DFT results

crystal & space group & case & method & computed direct band gap [eV] & lab value \\
\hline
GeI$_{4}$K$_{2}$ & I4/mmm & - & evGW0@r2SCAN & 1.522 & - \\
CuPS$_{3}$ & P4$_{2}$/mnm & at 3 GPa & N12-SX & 2.418 & CuPS3 (P42/mnm) at ambient pressure: band gap = 2.2 eV (298 K, UV-vis diffuse reflectance) \\